First-principles data

Formula & Space group & Case & observed & Functional & Calculated minimum direct band gap [eV] \\
\hline
BiInSe$_2$Te & R3m, no. 160 & nanosheet, 1 layer thick & - & HSE06 & 0.965 \\
(001)-oriented carbon surface & Ia$\bar{3}$, no. 206 & hydrogen-terminated film, 4.5 Å thick & bulk C (diamond, Fd-3m): smallest direct gap 7.4 eV (298 K) & PBE0@PBE & 4.408 \\
rhombohedral indium sesquioxide & - & - & In2O3 (cubic bixbyite, Ia-3): band gap 2.9 eV & PBE0@PBE & 3.132 \\
TiO2 & Pnma & (001) surface, 4.5 Å film & bulk TiO2 (anatase, I41/amd): smallest direct gap 3.5 eV & LDA+U & 2.370 \\
(001)-oriented tin(IV) sulfide surface & Fd$\bar{3}$m, no. 227 & 5.3 Å thin film & bulk SnS2 (CdI2 type (C6), P-3m1): smallest direct gap 2.88 eV (direct transition, optical absorption) & HSE06@PBE & 2.107 \\
BiSbSe2Te & C2/m & sheet, 1 layer & bulk BiSbSe2Te (tetradymite solid solution, R-3m): band gap 0.3 eV (77 K, scanning tunneling spectroscopy) & vdW-DF-cx & 1.194 \\
BiSb3SeTe5 & Cm & sheet, 2 layers & - & PBEsol+D3(BJ) & 0.424 \\
(110)-oriented calcium sulphate surface & F$\bar{4}$3m, no. 216 & 6.0 Å thin film & - & PBE & 5.139 \\